Computed values

With r2SCAN, we obtain for Y8MgAg2 (space group C2/m) a net magnetization of 0.05 Bohr magnetons per atom.

Calculations on HfPd8 (space group I4/mmm) with r2SCAN yield a density of states at the Fermi energy of 0.82 per eV per atom.

Calculations on PdCuAg4 (space group C2/m) with r2SCAN yield a size of the Cu NMR quadrupolar coupling CQ of 8.06 MHz and a highest Cu NQR frequency of 4.03 MHz.

Calculations on Gd3Y13O24 (space group P1) with r2SCAN yield an electron effective mass m* of 0.64 mₑ.

With HSE06, we obtain for Na3YNp2Se6 (space group C2/m) a computed Eg of 1.50 eV.

Calculations on Tl3AcOs2O9 (space group P-3m1) with r2SCAN yield a product of resistivity and electron mean free path along the least favourable axis of 82.8 ×10⁻¹⁶ Ω m².

With r2SCAN, we obtain for SrCu2Ge2 (space group P4/nmm) a density of states at the Fermi energy of 0.39 per eV per atom.

With r2SCAN, we obtain for Ni2In-type SrF2 (space group P63/mmc) an average volume per atom of 14.0 Å3/atom. When SrF2 (Fm-3m) is measured, the volume is 15.54 Å³/atom (diffraction).

With r2SCAN, we obtain for Mn2Ni9Ge (space group P4/mmm) an unscreened plasma frequency of 4.74 eV, an rms band velocity at the Fermi level of 4.37 ×10⁵ m/s, a ρ0λ product of 11.5 ×10⁻¹⁶ Ω m², a lowest free-carrier plasma energy of 4.64 eV, a Drude plasma energy (maximum over directions) of 4.79 eV and a ρ0λ along the best axis of 10.9 ×10⁻¹⁶ Ω m².

Calculations on Ba3LaPt2O9 (space group C2/c) with HSE06 yield a largest absolute integrated magnetization in any Pt atomic sphere of 0.19 μB and a largest absolute integrated magnetization in any O atomic sphere of 0.10 μB.

With r2SCAN, we obtain for Zr2Co3Cu4 (space group Fmmm) a zirconium 4d occupation number per atom of 3.3, a DOS-weighted average of E − EF over occupied Zr 4d states of -2.66 eV, a cobalt 3d occupation number per atom of 7.8, a DOS-weighted average of E − EF over occupied Co 3d states of -2.64 eV, a copper 3d occupation number per atom of 9.7 and a DOS-weighted average of E − EF over occupied Cu 3d states of -3.39 eV.

With r2SCAN, we obtain for Na3IrO4 (space group Cmmm) an average volume of sodium atoms by Bader partitioning of 7.8 Å³, an average volume of iridium atoms by Bader partitioning of 12.3 Å³ and an average volume of oxygen atoms by Bader partitioning of 14.2 Å³.